Calculated properties

| formula | space group | system | functional | volume [Å³/atom] | measured |
|---|---|---|---|---|---|
| NiLaGe | P2$_{1}$/c, No. 14 | - | DFT-PBE | 20.8 | - |
| ordered CdS$_{0.25}$Se$_{0.25}$Te$_{0.5}$ | Pm, No. 6 | - | DFT-PBEsol | 30.2 | - |
| GaScO$_{3}$ | R32, No. 155 | - | DFT-PBEsol | 10.6 | - |
| TiZrLa$_{2}$O$_{7}$ | Cmc2$_{1}$, No. 36 | +1% axial strain in the [100] direction | MACE-MPA-0 (machine-learned potential) | 14.2 | - |
| CePbSc₂O₆ | R32 | - | DFT-PBE | 13.6 | - |
| MgSnO3 | R32 | +1.2% uniaxial strain along [11-20] | PET-OMat-S (machine-learned potential) | 11.8 | - |
| LiGaO$_{2}$ (lithium gallium oxide) | Pna2$_{1}$, No. 33 | ε$_{biax}$ = +0.5% in the (010) plane | DFT-PBE | 11.2 | unstrained LiGaO2 (Pna21): volume = 10.75 Å³/atom (diffraction) |
| AlIn$_{2}$AsSb$_{2}$ | P3m1, No. 156 | ε$_{biax}$ = +1% in the (0001) plane | DFT (r2SCAN) | 31.5 | - |
| MoB2 | P63/mmc | - | MACE-MPA-0 (machine-learned potential) | 9.3 | MoB2 (P6/mmm): volume = 8.36 Å³/atom (diffraction) |
| ordered Si$_{0.5}$Ge$_{0.5}$ | P3m1, No. 156 | - | DFT-PBEsol | 21.4 | - |
| CrB-type CaSi | Cmcm | - | DFT-PBEsol | 23.2 | volume = 24.22 Å³/atom (diffraction) |
| ordered Sn$_{0.75}$Si$_{0.25}$O$_{2}$ | Pmmm, No. 47 | - | MACE-MPA-0 (machine-learned potential) | 11.5 | - |
| Mo$_{2}$WN$_{3}$ | P6$_{3}$/mmc, No. 194 | P = 2.5 GPa | DFT-PBE | 10.0 | - |
| CuSrSb | P6$_{3}$/mmc, No. 194 | -2% axial strain in the [0001] direction | DFT (r2SCAN) | 25.8 | - |
| TaNbC2 | P3m1 | - | DFT-PBEsol | 11.0 | - |
| V$_{2}$Se$_{5}$ | I4/mmm, No. 139 | - | DFT-PBEsol | 33.4 | - |
| PbAl$_{2}$SrO$_{6}$ | R32, No. 155 | - | DFT-PBEsol | 10.6 | - |
| NiIrSi$_{2}$ | Pmn2$_{1}$, No. 31 | - | MACE-MPA-0 (machine-learned potential) | 13.4 | - |
| Ga$_{6}$La | Pm-3m, No. 221 | - | WC | 28.8 | - |
| Pb$_{2}$Ag$_{2}$ZrCa | P-62m, No. 189 | P = 4 GPa | PET-MAD-S 1.6 (machine-learned potential) | 22.5 | - |
| Cr$_{8}$K$_{5}$O$_{16}$ | P-1, No. 2 | - | PBE+U | 13.7 | - |
| SiC (silicon carbide) | P-6m2, No. 187 | - | DFT-PBEsol | 9.1 | SiC (R3m): volume = 10.36 Å³/atom (diffraction) |
| Au$_{3}$Ni$_{5}$ | I4/mmm, No. 139 | ε$_{biax}$ = -3% in the (110) plane | SevenNet-0 (machine-learned potential) | 13.5 | - |
| IrSe$_{2}$ (iridium diselenide) | P4$_{2}$/mnm, No. 136 | - | DFT-PBE | 21.3 | IrSe2 (Pnma): volume = 19.35 Å³/atom (diffraction) |
| Li2TaPO6 | R-3 | - | DFT-PBE | 9.1 | - |
| TaNb3AsP3 | Cm | +2% biaxial strain in the (001) plane | DFT-PBEsol | 16.3 | - |
| Pt2Pb7Sn | Cm | +0.5% biaxial strain in the (001) plane | PET-OMAD-S (machine-learned potential) | 26.6 | - |
| Cd$_{2}$BaSb$_{2}$ | P-3m1, No. 164 | - | DFT-PBE | 33.5 | - |
| ordered Mg$_{0.5}$Zn$_{0.5}$Se | P3m1, No. 156 | - | PBEsol+U | 24.3 | - |
| ordered In$_{4}$Ge$_{0.5}$Si$_{0.5}$O$_{8}$ | P-1, No. 2 | P = 4 GPa | DFT-PBEsol | 12.5 | - |
| Cd4SeTe3 | Pm | - | MACE-MPA-0+D3(BJ) (machine-learned potential) | 33.5 | - |
| CuCl (cuprous chloride) | P4/nmm, No. 129 | - | optB88-vdW | 19.2 | CuCl (P63mc): volume = 21.25 Å³/atom (diffraction) |